Computed values

HfNbN2 (P-6m2), +2% strain along [11-20], no Poisson relaxation / DFT-PBEsol / DOS within ~0.2 eV of EF 0.362 states/eV per atom / average Fermi velocity 4.557 10⁵ m/s / E(ε) − E(0) 7.210 meV/atom / uniaxial tensile stress (negative in compression) 10.36 GPa
Ba3SrBi2 (Immm), -1.5% (010) biaxial strain / DFT-PBE / DOS within ~0.2 eV of EF 0.506 states/eV per atom / E(ε) − E(0) 3.336 meV/atom / mean biaxial stress (tension positive) -0.759 GPa
WVO4 (Cmmm) / PBEsol+SOC / DOS within ~0.2 eV of EF 0.542 states/eV per atom
Mg2Sn2As3 (R3m), under biaxial strain of -3% in the (10-10) plane, other dimensions fixed / DFT-PBEsol / DOS within ~0.2 eV of EF 0.306 states/eV per atom
Na2ZnSiSe4 (P-3m1), at the lattice parameters of Ag2ZnSiSe4 / DFT (LDA) (remark: doubtful) / DOS within ~0.2 eV of EF 0.430 states/eV per atom
calcium copper oxychloride (I4/mmm), -2.4% (001) biaxial strain / DFT-PBEsol / DOS within ~0.2 eV of EF 0.105 states/eV per atom / E(ε) − E(0) 12.38 meV/atom / mean biaxial stress (tension positive) -5.319 GPa
PtGeSb2Te5 (P3m1), under biaxial strain of +1.5% in the (0001) plane, other dimensions fixed / DFT (LDA) / DOS within ~0.2 eV of EF 0.702 states/eV per atom
NaCl-type indium monoselenide / DFT-PBEsol / DOS within ~0.2 eV of EF 0.480 states/eV per atom
AuCuO2 (R-3m) / LAK / DOS within ~0.2 eV of EF 0.457 states/eV per atom / average Fermi velocity 3.432 10⁵ m/s
full-Heusler MnCo2Si / DFT-PBEsol / DOS within ~0.2 eV of EF 0.302 states/eV per atom / average Fermi velocity 5.174 10⁵ m/s / spin polarization ratio near the Fermi energy 97.05 % / largest on-site spin moment 2.936 μ_B / directionally averaged bare plasma frequency 4.670 eV / orientation-averaged ρλ product 12.74 10⁻¹⁶ Ω m² [measured: ordered moment = 3.6 μB (L21, for Mn)]
Sr2NbTiO6 (P4/mmm) / optB86b-vdW / DOS within ~0.2 eV of EF 0.204 states/eV per atom
sodium iron arsenide (P4/nmm), +2% [001] uniaxial strain / DFT-r2SCAN (remark: doubtful) / DOS within ~0.2 eV of EF 0.469 states/eV per atom / E(ε) − E(0) 0.925 meV/atom / uniaxial tensile stress (negative in compression) 0.876 GPa
Pt2Ag2AlAs (P4mm), -1% (100) biaxial strain / DFT-PBEsol / DOS within ~0.2 eV of EF 0.546 states/eV per atom / E(ε) − E(0) 1.091 meV/atom / mean biaxial stress (tension positive) -1.082 GPa
RuAl7 (C2/m), under 3 GPa pressure / DFT-PBEsol / DOS within ~0.2 eV of EF 0.499 states/eV per atom
PbSi4CGe4 (R3m) / revTPSS / DOS within ~0.2 eV of EF 0.234 states/eV per atom
Mo (Im-3m) / MS2 / DOS within ~0.2 eV of EF 0.585 states/eV per atom / average Fermi velocity 8.146 10⁵ m/s
Ti2CN (R-3m), +3% (0001) biaxial strain / DFT-PBEsol / DOS within ~0.2 eV of EF 0.328 states/eV per atom / average Fermi velocity 5.837 10⁵ m/s / E(ε) − E(0) 30.53 meV/atom / mean biaxial stress (tension positive) 16.46 GPa
HfCoIr2Si4 (Pm), -1.5% (001) biaxial strain / DFT-PBE / DOS within ~0.2 eV of EF 0.368 states/eV per atom
orthorhombic tungsten diphosphide / DFT-PBEsol / DOS within ~0.2 eV of EF 0.183 states/eV per atom
TiW5 (Cmmm), under 3 GPa pressure / DFT-PBEsol / DOS within ~0.2 eV of EF 0.645 states/eV per atom
CrFeBr4 (Cm) / DFT (LDA) / DOS within ~0.2 eV of EF 0.885 states/eV per atom / spin polarization ratio near the Fermi energy -32.58 % / largest on-site spin moment 3.428 μ_B
sodium iron trifluoride (Cmcm), FM ordering / DFT-PBE / DOS within ~0.2 eV of EF 0.481 states/eV per atom / spin polarization ratio near the Fermi energy -100 % / largest on-site spin moment 3.495 μ_B [measured: NaFeF3 (Pnma): ordered moment = 4.246 μB (for Fe, 2 K, neutron powder diffraction)]
Zr4TiN5 (R-3m) / WC / DOS within ~0.2 eV of EF 0.357 states/eV per atom
Ag2HgSi (F-43m) / DFT-PBEsol / DOS within ~0.2 eV of EF 0.471 states/eV per atom / average Fermi velocity 7.534 10⁵ m/s